Simulation summary

formula; space group; theory; remark; highest Γ-point phonon frequency [cm-1]; experiment
CsFe2F6; Pnma; r²SCAN+U; without LO-TO splitting; 567; -
La3CuSnS7; P63; r2SCAN; without LO-TO splitting; 385; -
cadmium sulfide; R3m; r²SCAN+rVV10; without LO-TO splitting; 300; CdS (F-43m): highest zone-centre phonon 246 cm⁻¹ (film, 4.1 nm, 100 K, in situ resonant Raman)
tokyoite (Ba₂MnV₂O₉H); -; r²SCAN+U; "has imaginary modes; without LO-TO splitting"; 3040; -